Computed values

CdHg$_6$SeTe$_4$S$_2$ in Cm, #8
functional: DFT (PBEsol)
volume: 31 A^3/atom

Nb$_4$AgSnC$_2$ in P-6m2, #187
functional: r2SCAN+D3(BJ)
volume: 15 A^3/atom

CdGeP$_2$ chalcopyrite
functional: hybrid DFT (HSE06)
volume: 22 A^3/atom
measured: volume = 22.15 Å³/atom (diffraction)

CaIr$_2$O$_6$ in P-31m, #162
functional: DFT (PBEsol)
remark: doubtful
volume: 13 A^3/atom

Sc$_4$Pd$_2$NiZn in R-3m, #166
functional: PET-OMat-S (machine-learned potential)
volume: 18 A^3/atom

PbBiSbO$_6$ in P312, #149
functional: AM05
volume: 16 A^3/atom

HfZrSn in P4/nmm, #129
functional: DFT (r2SCAN)
volume: 23 A^3/atom

WPt$_3$ in Pmmn, #59
functional: DFT (PBEsol)
volume: 15 A^3/atom

In$_5$PAs$_4$ in Imm2, #44
functional: hybrid DFT (HSE06)
volume: 28 A^3/atom

Hf$_3$Zr$_3$GaBi$_2$ in P-62m, #189
functional: DFT (r2SCAN)
volume: 22 A^3/atom

Zr$_5$SeS$_3$ in Cm, #8
functional: DFT (r2SCAN)
volume: 21 A^3/atom

AlGa3Se6 in Cm
functional: DFT (r2SCAN)
volume: 28 A^3/atom

Zr$_3$Ta$_3$SiGe$_2$ in P-6, #174
functional: HISS
volume: 18 A^3/atom

LiSbO$_3$ in R-3c, #167
functional: DFT (r2SCAN)
volume: 10 A^3/atom
measured: LiSbO3 (Pnna): volume = 10.78 Å³/atom (diffraction)

TaNbAs$_2$Se$_2$ in C2/c, #15
functional: vdW-DF-cx
volume: 19 A^3/atom

TaCo$_3$Al$_2$ in P4/mmm, #123
functional: DFT (r2SCAN)
volume: 12 A^3/atom